First-principles data

Formula & Space group & Case & Method & Remark & Result & experiment \\
\hline
Hf2N2O & P21/m & (010) surface, 3.4 Å film & SevenNet-l3i5 (machine-learned potential) & - & E_surf 1.2 J m-2 & - \\
HfGeN2O & Cc & - & DFT (r2SCAN) & - & mean atomic volume 17 Å³/atom & - \\
SbSeCl & - & point defect I_Cl in a sheet, 1 in 12 & HISS+SOC & - & calculated largest energy gap near the Fermi level 1.945 eV; calculated energy separation between the highest filled and lowest empty states 1.945 eV & - \\
Ru2RhAl3 & P4/mmm & neutral Ru vacancy, 24-atom cell & DFT (r2SCAN) & - & average nearest-neighbor outward relaxation at the defect site -0.004 angstrom; maximum displacement of a host atom from its unrelaxed position 0.032 angstrom & - \\
Ca2CrPO7 & Cm & neutral Ca vacancy, 33-atom cell & DFT (PBEsol) & - & electronic density of states near the Fermi level (within about 0.4 eV) 0.313 states/eV per atom; spin polarization around the Fermi energy 44.23 %; total magnetization of the cell 1 Bohr magnetons; max. atomic spin moment ms 0.293 Bohr magnetons & - \\
IrNb2Ta2 & Fmmm & - & hybrid DFT (HSE06) & - & calculated Eg 0.0 eV & - \\
NpNa4O5 & I4/m & - & hybrid DFT (HSE06) & - & net magnetization 0.1 μB per atom & - \\
rock salt InP & - & - & DFT (PBEsol) & - & mean atomic volume 20 Å³/atom & InP (F-43m): volume = 25.41 Å³/atom (diffraction) \\
ScAs3S6 & P21/m & point defect Cl_S (site 2 of 6), 1 in 24 & rev-vdW-DF2 & doubtful: it includes the strain energy of another functional's geometry & energy of substitution 0.2 eV & - \\
CoY2LaSr & P2/m & point defect Zr_La, 1 in 6 & r2SCAN+SOC & doubtful: it includes the strain energy of another functional's geometry & energy of substitution 0.5 eV & - \\
CsKMgPb & Ama2 & Ba substituting for K, 1 in 8 & DFT-LDA & doubtful: it includes the strain energy of another functional's geometry & energy of substitution -0.3 eV & - \\
inverse trirutile Cr2WO6 & P42/mnm & neutral Cr vacancy, 36-atom cell & DFT (PBEsol) & not the ground state & electronic density of states near the Fermi level (within about 0.4 eV) 0.275 states/eV per atom; spin polarization around the Fermi energy 93.96 %; total magnetization of the cell 18 Bohr magnetons; max. atomic spin moment ms 2.282 Bohr magnetons & - \\
MoZr2Si6(001) & C222 & 20.0 Å film & hybrid DFT (HSE06) & doubtful: it includes the strain energy of another functional's geometry & E_surf 1.8 J m-2 & - \\
Hf9TiN4 & P-1 & close pair & hybrid DFT (HSE06) & doubtful: it includes the strain energy of another functional's geometry & binding energy Eb of the defect pair (negative for attraction) -0.048 eV & - \\
Al3BP3As & Pmm2 & Sn substituting for P (next to 2 Al and 2 B), 1 in 12 & HISS & - & calculated largest energy gap near the Fermi level 0.745 eV; calculated energy separation between the highest filled and lowest empty states 0.745 eV; total magnetization of the cell 1 Bohr magnetons; max. atomic spin moment ms 0.140 Bohr magnetons & - \\
In2AgSbTe2(100) & Cmc21 & 13.7 Å film & DFT (PBEsol) & - & ionization potential (IP) 4.4 eV & - \\